Calculations on monoclinic ordered Hg0.25Zn0.75S0.75Te0.25 [Cm, monoclinic] (-0.75% axial strain in the [001] direction) with Stillinger-Weber (force field) yield a volume of 23.0 Å³/atom. Calculations on HfTa3 [Cmmm] with CHGNet 0.3.0 (machine-learned potential) yield a volume of 19.3 Å³/atom. Calculations on Sc4GaAl3N8 [Pm] (+2% uniaxial strain along [100]) with DFT-PBEsol yield a volume of 10.1 Å³/atom. With Stillinger-Weber (force field), we obtain for 8H-zinc(II) sulfide [P63mc, hexagonal] a volume of 19.8 Å³/atom. Experimentally, it has a volume of 19.71 Å³/atom (8-layer polytype, diffraction). With PET-OMat-S (machine-learned potential), we obtain for tetragonal YInAlN3 [P4mm, tetragonal] a volume of 12.4 Å³/atom. Calculations on monoclinic HfGe2Si3N8 [Cm, monoclinic] (+1.6% axial strain in the [001] direction) with DFT-PBEsol yield a volume of 9.8 Å³/atom. With DFT (LDA), we obtain for tetragonal ordered CdSe0.25S0.25Te0.5 [P4/mmm, tetragonal] a volume of 23.7 Å³/atom. Calculations on trigonal GaBNSb [P3m1, trigonal] with DFT (LDA) yield a volume of 15.8 Å³/atom. With WC, we obtain for AuCu3 [P-6m2] a volume of 13.3 Å³/atom. When AuCu3 (Pm-3m) is measured, the volume is 13.08 Å³/atom (diffraction). Calculations on ZB indium(III) arsenide (+3% biaxial strain parallel to (110)) with PBE+D3(BJ) yield a volume of 29.7 Å³/atom. In the lab, unstrained InAs (F-43m) shows a volume of 27.79 Å³/atom (diffraction). With SevenNet-l3i5 (machine-learned potential), we obtain for ZrHf3Si2Ge2 [Pm] a volume of 18.0 Å³/atom. With DFT-PBEsol, we obtain for HfTi3C2N2 [Pmm2] a volume of 10.2 Å³/atom. With DFT-PBE, we obtain for stishovite (silicon dioxide) [P42/mnm, tetragonal] (-1.2% axial strain in the [110] direction) a volume of 8.0 Å³/atom. Experimentally, unstrained SiO2 (P42/mnm) has a volume of 7.79 Å³/atom (diffraction). Calculations on trigonal ordered Ga0.5Al0.5As [P3m1, trigonal] (under 1.5 GPa) with GFN1-xTB (tight binding) yield a volume of 22.3 Å³/atom. With PET-MAD-S 1.6 (machine-learned potential), we obtain for cubic indium(III) phosphide [F-43m, cubic] a volume of 25.7 Å³/atom. Experimentally, it has a volume of 25.27 Å³/atom (diffraction). With DFT-PBE, we obtain for tetragonal NaLaZr2O6 [I-42m, tetragonal] a volume of 13.8 Å³/atom. With PBE+D3(BJ), we obtain for monoclinic molybdenum sulfoselenide (MoSeS) [C2/m, monoclinic] (+1% biaxial strain parallel to (100)) a volume of 18.9 Å³/atom. With MACE-MPA-0 (machine-learned potential), we obtain for O3-NaScO2 [R-3m] a volume of 12.1 Å³/atom. When NaScO2 (R-3m) is measured, the volume is 11.77 Å³/atom (diffraction). Calculations on orthorhombic Nb2CuAl [Pmmm, orthorhombic] (+1% biaxial strain parallel to (001)) with PET-OMat-S (machine-learned potential) yield a volume of 16.2 Å³/atom. With PET-OMAD-S (machine-learned potential), we obtain for SnPbSeTe [P4/mmm] (+3% uniaxial strain along [001]) a volume of 30.8 Å³/atom. With EAM (force field), we obtain for orthorhombic Fe5Co2 [Fmmm, orthorhombic] (+0.8% biaxial strain parallel to (001)) a volume of 11.6 Å³/atom. With rev-vdW-DF2, we obtain for hexagonal TiSeTe [P-6m2, hexagonal] a volume of 24.4 Å³/atom. Calculations on tetragonal ordered Sn0.3Si0.7 [I-4m2, tetragonal] (+0.75% axial strain in the [001] direction) with PET-OMAD-S (machine-learned potential) yield a volume of 23.8 Å³/atom. Calculations on zinc-blende tin monocarbide with DFT-PBE yield a volume of 16.4 Å³/atom. Calculations on hexagonal GaBNP [P-6m2, hexagonal] with r2SCAN+rVV10 yield a volume of 17.7 Å³/atom. Calculations on tetragonal ordered Zr0.25Ti0.75O2 [P-4m2, tetragonal] (under 4 GPa) with rigid-ion Morse (force field) yield a volume of 12.0 Å³/atom. Calculations on cubic Cs2YAgCl6 [Fm-3m, cubic] with DFT-PBEsol yield a volume of 29.5 Å³/atom. With DFT-PBEsol, we obtain for tetragonal AgInV2O6 [P4/mmm, tetragonal] (under 8 GPa) a volume of 10.3 Å³/atom. Calculations on trigonal silicon dicarbide (SiC2) [P-3m1, trigonal] (-0.5% biaxial strain parallel to (0001)) with PET-OMAD-S (machine-learned potential) yield a volume of 9.0 Å³/atom. Calculations on MoVN2 [P4/mmm] (at 10 GPa) with PET-OMAD-S (machine-learned potential) yield a volume of 9.0 Å³/atom. Calculations on monoclinic ordered SnS0.5Te0.5 [Pm, monoclinic] (-1.5% biaxial strain parallel to (010)) with DFT-PBE yield a volume of 31.0 Å³/atom. With MACE-MPA-0 (machine-learned potential), we obtain for rhombohedral Co3GeSi4 [R3, rhombohedral] (remark: doubtful: it relaxed to a cell whose proportions differ from the given one's by over 8%) a volume of 12.0 Å³/atom.